[r²SCAN+rVV10] MgMnI6 in R3: volume = 35 Å³/atom
[r2SCAN] CaYPd2 in No. 225: volume = 21 Å³/atom
[r2SCAN] half-Heusler MgAuSn: volume = 22 Å³/atom [experimental value: volume = 21.95 Å³/atom (diffraction)]
[r²SCAN+rVV10] LiSnBr3 in No. 161: volume = 29 Å³/atom
[r²SCAN+rVV10] zirconium trichloride in No. 12: volume = 25 Å³/atom
[r2SCAN] TiBeB in P63/mmc: volume = 10 Å³/atom
[r²SCAN+rVV10] niobium dioxyfluoride in No. 9: volume = 14 Å³/atom
[r2SCAN] beryllium silicon nitride in No. 115: volume = 8 Å³/atom [experimental value: BeSiN2 (Pna21): volume = 8.36 Å³/atom (diffraction)]